Calculated properties

low-temperature Mn4Al11, (110) face; r2SCAN meta-GGA; E_surf: 1.47 J/m2
intermetallic MnCo5Al4 [No. 166]; r2SCAN meta-GGA; bulk modulus: 188 GPa
intermetallic V2MnGa [No. 71], no spin; r2SCAN meta-GGA; mass density: 7.48 g/cc; atomisation energy per atom: 3.98 eV/atom; total DOS at the Fermi energy: 0.78 per eV per atom
intermetallic Fe3Co [No. 123]; r2SCAN meta-GGA; G-modulus: 108 GPa; modulus of elasticity: 273 GPa
tetragonal Ni3P; r2SCAN meta-GGA; mass density: 8.08 g/cc; decomposition energy (negative if stable): -16 meV/atom; atomisation energy per atom: 4.77 eV/atom; total DOS at the Fermi energy: 0.53 per eV per atom; vs observed: density 7.7 g/cm³ (Fe3P type, 298 K)
Na2P [C2/m]; r2SCAN meta-GGA; enthalpy of formation: -0.43 eV/atom
Pb3SnTe4 (lead tin telluride) [No. 123]; r2SCAN+rVV10; bulk modulus: 45 GPa
Sr3P2 (strontium phosphide) [No. 122], no spin; r2SCAN meta-GGA; mass density: 3.54 g/cc; atomisation energy per atom: 3.69 eV/atom; vs observed: Sr3P2 (phase not stated): density 2.68 g/cm³
YMn2Co4Ge6 [Cmmm]; r2SCAN meta-GGA; average volume per atom: 14.1 Å³/atom
intermetallic Fe2CoGa [No. 216]; r2SCAN meta-GGA; magnetic moment per atom: 1.60 Bohr magnetons per atom; vs observed: Fe2CoGa (L2_1, Fm-3m): saturation moment per atom 1.27 μB
CdInSbTe [No. 31]; r2SCAN+rVV10; average volume per atom: 34.6 Å³/atom
SrAuGa [Imm2]; r2SCAN meta-GGA; G-modulus: 23 GPa; modulus of elasticity: 61 GPa
intermetallic TiMnPt2 [No. 123]; r2SCAN meta-GGA; bulk modulus: 190 GPa
RbSeS4 [P-1]; r2SCAN+rVV10; enthalpy of formation: -0.38 eV/atom
scheelite-type SrMoO4 [I41/a]; the RPA on formation and cohesion (on r2SCAN's orbitals); RPA atomization energy per atom: 5.60 eV/atom; ΔEf^RPA: -2.65 eV/atom; vs observed: formation enthalpy -1549 kJ/mol (298 K, Kubaschewski's thermochemical tables)
ZrFe5Si3 (zirconium iron silicide) [No. 123]; r2SCAN meta-GGA; average volume per atom: 13.0 Å³/atom